According to GGA-PBE, Cu2InGaSe4 in I-4 (+3% biaxial strain in the (100) plane) has an atomic volume of 25 Å³/atom.
According to PET-MAD-S 1.6 (machine-learned potential), wurtzite MgTe in No. 186 (pressurized to 3 GPa) has an atomic volume of 31 Å³/atom. Experimentally, MgTe (P63mc) at ambient pressure has a volume of 33.00 Å³/atom (diffraction).